Simulation summary

formula	space group	system	functional	remark	result	observed
tetragonal PdAuPb$_{4}$	I422	-	PET-MAD-S 1.6 (machine-learned potential)	-	volume 24.9 Å³ per atom	-
wurtzite indium nitride	P6$_{3}$mc	+0.75% axial strain in the [1-100] direction	PET-OMat-S (machine-learned potential)	without LO-TO splitting	top optical phonon 535 cm⁻¹	InN (F-43m): highest zone-centre phonon = 457 cm⁻¹ (film, Raman scattering)
trigonal MgHgZnTe$_{3}$	P3m1	50% unlike-species pairs, P3m1 ordering	SevenNet-0 (machine-learned potential)	-	energy of formation -0.51 eV per atom	-
ZnCu3O4	P4mm	-	DFT-LDA	-	density of states within about 0.2 eV of the Fermi level 0.370 states/eV per atom	-
monoclinic ScSbSeTe$_{2}$	P2$_{1}$/m	-1.5% biaxial strain parallel to (001)	HSE06 hybrid DFT	-	theoretical band gap 1.33 eV	-
orthorhombic MgCoGaO$_{4}$	Imma	-	PBE+U	-	largest spin moment on one atom 0.000 μB	-
hexagonal SbVSe$_{4}$	P-6m2	(0001) biaxial strain, ε$_{∥}$ = +2%, ε$_{⊥}$ = 0	PBE+D3(BJ)	-	mean distance to the nearest neighbour 2.672 Å; shortest distance from Se to its first shell of neighbours 2.554 Å; longest distance from Se to its first shell of neighbours 2.790 Å	-
WMoS2Se2	P3m1	-1.2% biaxial strain in the (0001) plane	GLLB-SC	-	theoretical smallest direct gap 0.291 eV	WMoS2Se2 (alloy, P63/mmc): optical gap = 1.74 eV (nanostructure, UV-Vis absorbance)
tetragonal TaWC$_{2}$	P4/mmm	+1.5% biaxial strain parallel to (001)	DFT (PBEsol)	-	lowest optical phonon at the zone centre (negative if imaginary) 109.8 cm⁻¹	-
rhombohedral ScAl$_{3}$O$_{6}$	R3	-	MACE-MPA-0+D3(BJ) (machine-learned potential)	-	shear modulus (Hill average) 116.8 GPa; Young's modulus (Hill average) 295.9 GPa; elastic constant C11 406.2 GPa; elastic constant C12 165.6 GPa; elastic constant C13 114.0 GPa; elastic constant C33 330.1 GPa	-
orthorhombic Ge$_{3}$Si$_{2}$C	Imm2	P = 15 GPa	MACE-MPA-0 (machine-learned potential)	doubtful: it relaxed to a cell whose proportions differ from the given one's by over 8%	volume 15.9 Å³ per atom	-
WFe2Al	I4/mmm	-	DFT (PBE)	-	density 10.52 g/cm³; mean distance to the nearest neighbour 2.548 Å; lattice constant a 4.205 Å; lattice constant c 5.757 Å; mean distance from the W site to its 8 nearest neighbours 2.548 Å	-
trigonal Ge$_{2}$SbGaTe$_{5}$	P3m1	P = 1 GPa	rev-vdW-DF2	-	change in volume -2.405 %	-
cubic LaSnAlTiO$_{6}$	F-43m	-	DFT (PBE)	-	lattice constant a 7.753 Å; density 6.107 g/cm³; mean distance to the nearest neighbour 2.084 Å; shortest distance from Al to its first shell of neighbours 1.914 Å; longest distance from Al to its first shell of neighbours 1.914 Å	-
Sc2GeHfO7	Cm	-	B3LYP	-	theoretical smallest direct gap 6.699 eV	-
Ni4GeSi3	P21	at 8 GPa	DFT (PBEsol)	-	density of states within about 0.4 eV of the Fermi level 0.264 states/eV per atom	-